Computed values

HSE06 gives monoclinic AlInB2PAs3 (Cm) a calculated band-gap energy of 0.8 eV.

LDA (VWN) predicts that tetragonal BaCu2As2 (P4/nmm) has a calculated band-gap energy of 0.0 eV.

optB88-vdW gives MnRh2Al3 (P4/mmm) (+1.5% biaxial strain in the (001) plane, other dimensions held) a calculated band-gap energy of 0.0 eV.

optB88-vdW gives Li2ThBr6 (P-31m) a calculated band-gap energy of 3.8 eV.

r²SCAN+SOC gives orthorhombic TiWIrAl3 (Amm2) a calculated band-gap energy of 0.0 eV.

GGA-PBEsol gives tetragonal Au3In (I4/mmm) a calculated band-gap energy of 0.0 eV.

Experimentally, MoSe2 (3-layer polytype, R3m) has an optical gap of 1.4 eV (nanostructure, 2 layers, 4 K, photoluminescence). LDA predicts that 3R-MoSe2 (R3m) (+1.2% biaxial strain in the (0001) plane) has a calculated band-gap energy of 0.7 eV.

r²SCAN+D4 predicts that rhombohedral Mg5STe4 (R3m) has a calculated band-gap energy of 2.5 eV.